DFT results

La7Rh3 (P63mc) by PET-OMat-S (machine-learned potential) → volume 30 Å3/atom
2H-AlN, biaxially strained by -2% in the (0001) plane by MEAM (force field) → volume 10 Å3/atom [experiment: unstrained AlN (P63mc): volume 10.43 Å³/atom (diffraction)]
TiWVC2 (R3m), biaxially strained by +3.6% in the (0001) plane by r2SCAN → volume 12 Å3/atom
GeSiAs2Cl2 (Pmm2) by PBE+D3(BJ) → volume 25 Å3/atom